Compound  Symmetry  System  Method  Remark  Result  experiment
thallium scandium telluride TlScTe2  P4/mmm, no. 123  -  PBE  without LO-TO splitting  top zone-centre optical mode 99 1/cm  -
Zn2CdS2Te  P3m1, no. 156  +1% biaxial strain in (11-20), no Poisson relaxation  PW91  -  calculated bandgap 0.00 eV  -
α-LiSiNO  -  -2.4% [010] uniaxial strain  HSE06@PBE  -  calculated bandgap 6.99 eV  -
B1 LiH  -  (001) in-plane biaxial strain of -1%  rev-vdW-DF2  -  atomic volume 7.9 Å^3/atom  unstrained LiH (Fm-3m): volume 8.45 Å³/atom (diffraction)
GaSbTe3  Immm, no. 71  under 4 GPa pressure  PBE  -  atomic volume 27.9 Å^3/atom  -
manganese cobalt zinc antimonide Mn3Co6Zn2Sb  P-3m1, no. 164  -  PBE  -  formation energy per atom -0.04 eV per atom  -
Sn5S3Se7  P3m1  -3% biaxial strain in the (0001) plane  LDA  -  calculated bandgap 0.33 eV  -
YIn2AlO6  R3  +0.8% uniaxial strain along [0001]  PBE  doubtful  hole effective mass (harmonic mean over directions) 2.463 m₀  -
Sn2GeTe3  P-3m1, no. 164  +2.4% [1-100] uniaxial strain  r2SCAN+SOC  -  atomic volume 30.6 Å^3/atom  -
MoTa2CN2  Amm2, no. 38  -  PET-OMAD-S (machine-learned potential)  -  atomic volume 11.2 Å^3/atom  -
Hg8SSe4Te3  P3m1  -  PET-OMat-S (machine-learned potential)  -  elastic stiffness c44 11.33 GPa; isotropic Poisson ratio (VRH) 0.347; polycrystalline longitudinal elastic wave velocity v_l 2.738 km/s; isotropic aggregate V_S 1.326 km/s; Debye temperature from elastic constants 138.9 K  -
In4PSb3  P-4m2  -  r2SCAN  -  minimum optical phonon frequency ω_min at the Γ point (imaginary modes negative) 33.81 1/cm  -